DFT results

Compound, Space group, System, Theory, Remark, Net moment [μB per atom], observed
HfCo5NiGe6, "Cmm2, #35", under 10 GPa pressure, DFT-PBEsol, -, 0.0, -
PdNi3, P4/mmm, -, revPBE, -, 0.6, "Ni0.75Pd0.25 (alloy, Fm-3m): saturation moment per atom 0.59 μB"
MnFeP2Se6, -, "2D sheet, constrained to the MnFeP2S6 lattice", DFT-r2SCAN, -, 0.5, -
TiFe6Si6, "Cmmm, #65", -, DFT-PBE, doubtful, 0.0, -
KAgVF6, "F-43m, #216", constrained to the KNaVF6 lattice, DFT-PBE, -, 0.1, -
MgCoGeO4, "Imma, #74", (010) plane strained biaxially by +0.5%, DFT-PBEsol, -, 0.0, -
VSe2, -, sheet, DFT-PBEsol, doubtful, 0.2, -
Fe2Co3Ni3, "P4mm, #99", uniaxially strained by +1% along [001], DFT-PBEsol, -, 1.5, -
Li2MnN2, "P-3m1, #164", uniaxially strained by +1.5% along [1-100], optB86b-vdW+U, -, 0.6, -
CoBr2, -, 2D sheet, DFT-HSE06, -, 1.0, -
La3ScMn2O8, "P4mm, #99", -, DFT-r2SCAN, -, 0.6, -
Ba2InCrO5, "Ima2, #46", -, PBE+U, -, 0.0, -